Simulation summary

* tetragonal Tl2TeCl4Br2 (I4/mmm), at the lattice parameters of Cs2TeCl4Br2: PBEsol calculated band gap 2.16 eV
* trigonal TiTaNbMo6 (P312): SCAN calculated band gap 0.00 eV
* trigonal In4NP2Sb (P3m1), P3m1 atomic arrangement with 30% mixed pairs: MS-PBEl calculated band gap 0.00 eV
* tetragonal SrRuSn3 (I4mm), at the lattice parameters of SrNiSn3: r2SCAN calculated band gap 0.00 eV
* monoclinic Ga2Al6N6AsP (Cm): HSE06 calculated band gap 0.41 eV
* SnSi4O9 (C2), at 4.5 GPa: HSE06 calculated band gap 4.43 eV
* HgI (P63mc), at 0.5 GPa: HSE06+D3(BJ) calculated band gap 0.00 eV; vs lab value: HgI (I4/mmm): band gap 2.37 eV (at 300 K, by optical absorption, on a single crystal)
* hexagonal KCdCO3Cl (P-6m2): PBE0 calculated band gap 3.77 eV
* rhombohedral Pt3Cu2 (R-3m): HSE12 calculated band gap 0.00 eV
* tetragonal ordered Mg0.4Hg0.6Te (I-4m2): CAM-B3LYP (remark: doubtful: the k-mesh, or the interpolation on it, may be too coarse) calculated band gap 4.05 eV
* monoclinic SnFBr (P2_1/m): rVV10 calculated band gap 2.03 eV
* tetragonal Ti12Cu3Ni (I4/mmm): HSE12s calculated band gap 0.00 eV